* ZrSi5N8 in #82: PET-OMat-S+D3(BJ) (machine-learned potential) (remark: without LO-TO splitting) highest zone-center phonon frequency 964 cm-1
* Pb2CGe in P-4m2: PBE+D3(BJ) theoretical band gap 0.00 eV
* MoTeSe in R3m: PBE+rVV10L theoretical smallest direct gap 1.389 eV
* NbTaSe2Te2 in P-6m2, at 3 GPa: PBE+D3(BJ) density of states within about 0.2 eV of the Fermi level 1.051 states/eV per atom
* TaNbCN in Pmm2: PET-MAD-S 1.6 (machine-learned potential) formation energy -0.91 eV/atom
* ScNbO4 in #115: PBE0 theoretical band gap 4.01 eV; vs measured: ScNbO4 (monoclinic wolframite-type, P2/c): band gap 4.8 eV (powder, UV-vis diffuse reflectance)
* TaSnS4 in #10: r²SCAN+D3(BJ) density 5.401 g/cm³, mean distance to the nearest neighbour 2.484 Å, lattice constant a 5.777 Å, lattice constant b 3.530 Å, lattice constant c 6.451 Å, β of the conventional cell 90.94 °
* delta-WN: PBE elastic constant C13 257.8 GPa, elastic constant C33 692.0 GPa, elastic constant C44 109.7 GPa